First-principles data

1. BaIrRhO6 (P-31m): r2SCAN meta-GGA volume 15 Å³/atom
2. Ti2ZnGa3 (Cmmm), -1% uniaxial strain along [100]: r2SCAN meta-GGA volume 15 Å³/atom
3. wurtzite CdS (P6_3mc), started as wurtzite: DFT-LDA volume 24 Å³/atom [measured: volume 25.12 Å³/atom (diffraction)]
4. Mn7Co (R-3m): HSE06 hybrid DFT volume 16 Å³/atom
5. InSiP (R3m): BLYP volume 26 Å³/atom
6. Cr3Al4 (I4/mmm): SCAN volume 13 Å³/atom
7. Co2Ga2S5 (P6_3/mmc): rev-vdW-DF2 volume 17 Å³/atom
8. In2Cu3SnSb3 (Cm): r2SCAN meta-GGA volume 22 Å³/atom
9. thortveitite-type Sc2Ge2O7, at 3 GPa: CHGNet 0.3.0+D3(BJ) (machine-learned potential) volume 12 Å³/atom
10. AuAg4 (I4/m): HSE06 hybrid DFT volume 18 Å³/atom
11. C9H4Cl3IO (P-1), at 3 GPa: r2SCAN+D3(BJ)-ATM volume 13 Å³/atom [measured: C9H4Cl3IO (P-1) at ambient pressure: volume 15.76 Å³/atom (296 K, diffraction)]
12. YAu2GaAl (P4/nmm): SevenNet-l3i5 (machine-learned potential) volume 20 Å³/atom
13. ordered In0.25Ga0.5Al0.25As (Pm), -1.5% uniaxial strain along [100]: DFT (PBEsol) volume 24 Å³/atom
14. C26H18N4Ni (Cmc2_1): rVV10 volume 9 Å³/atom [measured: volume 9.38 Å³/atom (150 K, diffraction)]
15. YMn3In9 (C2/m): r2SCAN meta-GGA (remark: doubtful) volume 22 Å³/atom
16. MoCoGe (P6_3mc), at 6 GPa: DFT (PBEsol) volume 13 Å³/atom
17. B2 PdIn, +2.4% biaxial strain in the (110) plane: DFT (PBEsol) volume 17 Å³/atom
18. ordered Sr2Zn0.5Cd0.5Si2OS6 (P-4), +3% uniaxial strain along [100]: r2SCAN+D3(BJ)-ATM volume 23 Å³/atom
19. Sc4Co2Cu (R-3m): MACE-MPA-0 (machine-learned potential) volume 18 Å³/atom
20. ZrIrCo4 (F-43m): DFT-LDA volume 12 Å³/atom
21. LaMoSbO6 (P312): PBE0 volume 14 Å³/atom